Y4MgGaSi2 (I4/mcm); r²SCAN; density: 4.42 g/cm³; E_hull (compound itself excluded from the hull): 27 meV/atom; crystal binding energy relative to isolated atoms: 4.50 eV/atom; density of states at the Fermi level: 0.77 per eV per atom
Na2LiSi3B3 (P63/mcm); r²SCAN; shear modulus: 49 GPa; Young's modulus E: 120 GPa
WRe3ON7H4 (Pm); HSE; calculated band gap: 0.83 eV
Nb3I7 (010) surface (Cmce); r²SCAN+rVV10; surface formation energy: 0.14 J m⁻²
DySbO3 (Pnma); r²SCAN; shear modulus: 54 GPa; Young's modulus E: 140 GPa
KMo2SbSe (P-6m2); r²SCAN+rVV10; atomic volume: 29.1 Å3/atom
CaLaRh2Al4 (P21/m); GGA-PBEsol; atomic volume: 19.5 Å3/atom
Zr2SbO2 (I4/mmm); r²SCAN; formation enthalpy: -2.50 eV/atom
SbAs3Se6 (P21/m), H_i center; the study of a defect (r²SCAN+rVV10, against HSE06's band edges); defect formation energy E_f (E_F at midgap, most favorable chemical potentials): 1.13 eV
NaSr2(SO4)2(OH) (P31); a learned potential, on slabs that it relaxed and DFT didn't; Wulff-averaged surface energy from slabs optimized by a machine learning interatomic potential without DFT relaxation: 0.48 J m⁻²; percentage area of the dominant form in the equilibrium habit, from slabs optimised with a machine-learned interatomic potential and not DFT: 38 %; flatness of the Wulff construction from slabs optimized with a machine-learned interatomic potential and not with DFT: 1; elongation of the Wulff polyhedron based on surface slabs relaxed by a machine-learned force field instead of DFT: 1.89; Wulff shape sphericity (MLIP-relaxed slabs, no DFT relaxation): 0.88
YMnTi2O6 (P42/nmc); r²SCAN (remark: the magnetic order is undecided); maximum local moment m_max: 4.04 μ_B; magnetisation μ_0M: 0.11 T; abs(P(E_F)): 96 %; min(E_non-FM) − E_FM: -4 meV per magnetic atom
magnesium gallium selenide (P-3m1); r²SCAN+rVV10; calculated E_g (direct): 0.80 eV [experimental value: MgGa2Se4 (defect chalcopyrite-like, tetragonal, I-4): band gap = 2.96 eV (powder, 300 K, UV-Vis-NIR diffuse reflectance)]
K2Ca2(SO4)3 (P212121), (010) surface; r²SCAN; surface formation energy: 0.59 J m⁻²
MgTe6O13 (R-3), gap: HSE06; the Bethe-Salpeter equation (on r²SCAN's bands, from HSE06's gap); first optically allowed excitonic transition energy (using the HSE06 bandgap): 3.89 eV
rhombohedral cuprous ferrite; HSE; calculated E_g (direct): 2.11 eV
Al4BiSb3 (I-42m); r²SCAN+rVV10; atomic volume: 29.8 Å3/atom
tetragonal Fe3B (I-4), (310) surface; r²SCAN; surface formation energy: 2.61 J m⁻²
ZrTaC2 (R-3m); r²SCAN; formation enthalpy: -0.89 eV/atom
LiNH2 (P-421m); vdW-DF3-opt2; atomic volume: 7.5 Å3/atom [experimental value: LiNH2 (I-4): volume = 8.15 Å³/atom (diffraction)]
copper vanadium selenide (001) surface (Fmm2); r²SCAN (remark: may be polar); surface formation energy: 0.26 J m⁻²
Na (Fm-3m); r²SCAN+rVV10; atomic volume: 37.4 Å3/atom [experimental value: Na (Im-3m): volume = 37.98 Å³/atom (78 K, diffraction)]
Ti2WC2N (P63/mmc); r²SCAN; density: 8.86 g/cm³; E_hull (compound itself excluded from the hull): 41 meV/atom; crystal binding energy relative to isolated atoms: 7.25 eV/atom; density of states at the Fermi level: 0.50 per eV per atom
Hf6C5 (C2/m); r²SCAN; calculated band gap: 0.00 eV
gallium sesquisulfide (Iba2); r²SCAN; shear modulus: 21 GPa; Young's modulus E: 50 GPa
CuAl2-type iron distannide (101) surface, slab: large; r²SCAN; r²SCAN ΔE_ads(F): -0.65 eV
MgHfS3 (C2/m); r²SCAN; density: 4.65 g/cm³; crystal binding energy relative to isolated atoms: 5.12 eV/atom
Zn7Ge(SH)16 (C2); r²SCAN; shear modulus: 8 GPa; Young's modulus E: 20 GPa
Ta2ReOs4GeB2 (P4/mbm); r²SCAN; formation enthalpy: -0.38 eV/atom
Y4MnS7 (Cm), (101) surface; HSE06, as a correction to r²SCAN+rVV10; HSE06 ionisation potential (IP): 6.85 eV; electron affinity χ of the lowest-energy surface calculated with HSE06: 5.06 eV
Si2O3 (R-3); r²SCAN+rVV10; formation enthalpy: -2.56 eV/atom
CdBe4Te5 (10-1) surface (P21); r²SCAN+rVV10; surface formation energy: 0.48 J m⁻²
BeZrTa2N4 (P2/m); r²SCAN; formation enthalpy: -1.35 eV/atom